DFT results

## (1 1 0)-oriented Nb12Ge3Sb surface [#202]
r²SCAN results
E_surf: 2.05 J/m2

## NbNi2Zn [Pmmn]
r²SCAN results
magnetic moment per atom: 0.19 μ_B/atom

## Ag3PS4 [#121]
r²SCAN results
ρ: 4.62 g/cm^3
formation energy with respect to competing phases: 14 meV per atom
cohesive energy per atom: 3.23 eV/atom

## MgAu2O4 [#14]
r²SCAN results
V/N: 13.0 Å3/atom

## Sr3BN3 [P4/mmm]
r²SCAN results
modulus of rigidity: 21 GPa
Young's modulus: 57 GPa

## LaBr2 [#139]
rev-vdW-DF2 results
ρ: 5.70 g/cm^3
formation energy with respect to competing phases: -1 meV per atom
density of states at the Fermi level: 0.37 per eV per atom

## NaSr3Si4 [Pmm2]
r²SCAN results
V/N: 26.9 Å3/atom

## TeSe [#129]
r²SCAN results
formation energy per atom: 0.20 eV/atom

## Ru3OsSi4 [#229]
r²SCAN results
300 K resistivity of 8-nm-wide square nanowires calculated with the r²SCAN functional: 21.0 μΩ cm

## Nb4C3S2 [#164]
r2SCAN+rVV10 results
computed electronic band gap: 0.00 eV

## PbSe4 [#19]
r2SCAN+rVV10 results
modulus of rigidity: 11 GPa
Young's modulus: 28 GPa

## ordered CdSe0.25S0.75 [#221]
HSE06 results
computed electronic band gap: 0.79 eV

## MgGa2SiAs4 [#82]
r2SCAN+rVV10 results
modulus of rigidity: 38 GPa
Young's modulus: 97 GPa

## CoCu [P-3m1]
r²SCAN results
V/N: 11.1 Å3/atom

## (1 0 1)-oriented C49 TiSi2 surface
r²SCAN results
work function Φ: 4.24 eV
experiment: TiSi2 (Fddd): work function 4.53 eV (photoemission in ultrahigh vacuum)

## Ca2Tm2Cu5O10 [#14]
r2SCAN+U results
modulus of rigidity: 54 GPa
Young's modulus: 143 GPa

## TiTaN2 [P63/mmc], (10-12) surface
r²SCAN results
E_surf: 2.02 J/m2

## Na2SnBi [#123]
r2SCAN+rVV10 results
magnetic moment per atom: 0.00 μ_B/atom

## OsSiS [Pmn21], temperature: 300, mass of: Os, mass: 300.0
Boltzmann equation in the hybrid HSE06, with Os's mass set to 300 results
off-diagonal share of the phonon thermal conductivity at room temperature in an HSE06 BTE calculation with the mass of one atomic species changed: 0.16 %
4ph share of the total scattering rate of heat-carrying phonons at room temperature (HSE06 phonon BTE, mass substitution on one element): 1.9 %
MFP above which phonons carry half of the heat at room temperature (HSE06 Boltzmann transport, mass of one element altered): 198.7 nm
κ_L along a at room temperature (HSE06 BTE, one element's mass changed): 46.06 W/(m K)
lattice thermal conductivity along the b axis at room temperature from the Boltzmann transport equation in HSE06 with the atomic mass of one element changed: 36.82 W/(m K)
HSE06 phonon thermal conductivity in the c direction at room temperature from the Boltzmann transport equation with the mass of one atomic species changed: 35.49 W/(m K)

## Li5ErO4 [P2/c], (100) surface
r²SCAN results
E_surf: 0.58 J/m2

## PbPtSe3 [#63]
Boltzmann equation in r2SCAN+rVV10 results
fraction of the phonon thermal conductivity carried by interband tunneling at room temperature (r2SCAN BTE): 2.85 %
r2SCAN BTE mode-averaged phonon linewidth normalized by frequency at room temperature: 1.49 %

## La3CI6 [#2]
HSE06 results
computed smallest direct band-gap energy E_g,dir: 1.11 eV

## Mn5Ti3Ge2O20 [P2/m]
r2SCAN+U results
formation energy per atom: -2.28 eV/atom

## Ti3Cu2O [#213]
r2SCAN, from the optical spectrum results
ħω_p (Drude): 1.09 eV